First-principles data

[r2SCAN meta-GGA] Fe2Ge in P-62m: volume = 12 Å³/atom
[r2SCAN meta-GGA] MgRuGa2 in No. 63: volume = 16 Å³/atom
[r2SCAN meta-GGA] BaCe2AgS5 in No. 140: volume = 24 Å³/atom
[r2SCAN meta-GGA] Ag3Se2 in No. 12: volume = 20 Å³/atom
[r2SCAN meta-GGA] Hf2NiAu3Al2 in No. 156: volume = 17 Å³/atom
[r2SCAN+rVV10] TaNbSe4 in No. 187: volume = 23 Å³/atom
[r2SCAN meta-GGA] Y2Sc3Ni2 in No. 12: volume = 22 Å³/atom
[r2SCAN meta-GGA] Ca5AgIn4 in No. 123: volume = 28 Å³/atom
[r2SCAN meta-GGA] TiRu4Ga3 in No. 139: volume = 14 Å³/atom
[r2SCAN+U] Rb4CoO4 in No. 2: volume = 21 Å³/atom
[r2SCAN+U] KLi2CeCl6 in R3: volume = 25 Å³/atom
[r2SCAN meta-GGA] TiNbMn4 in No. 160: volume = 14 Å³/atom
[r2SCAN meta-GGA] PrFe2Ge2 in No. 139: volume = 18 Å³/atom [measured: volume = 17.33 Å³/atom (diffraction)]
[r2SCAN meta-GGA] HfV6Ge6 in No. 191: volume = 15 Å³/atom
[r2SCAN+rVV10] LiCu2TaSe4 in P-42m: volume = 24 Å³/atom
[r2SCAN+U] CsTl2CeBr6 in No. 14: volume = 41 Å³/atom